Simulation summary

| crystal | space group | case | experiment | method | remark | result |
|---|---|---|---|---|---|---|
| Br7Mn2Rb3 | No. 139 | - | - | r²SCAN | not the ground state | lattice parameter along the a axis 5.356 Å; lattice parameter c 27.54 Å |
| Ba2Ga4MgZn3 | No. 115 | neutral Zn vacancy (5-fold site), 30-atom cell, μ_i = μ_i(pure element) | - | r2SCAN+SOC | doubtful: it includes the strain energy of another functional's geometry | E_f 1.17 eV |
| BaCrO4 (barium chromate) | No. 63 | - | BaCrO4 (Pnma): volume = 15.38 Å³/atom (diffraction) | PBEsol | - | volume per atom 17.5 Å^3/atom |
| Mg6PtAg2 | P-3m1 | (10-11) surface, 14.7 Å film | - | r2SCAN+SOC | doubtful: it includes the strain energy of another functional's geometry | surface energy 0.86 J m-2 |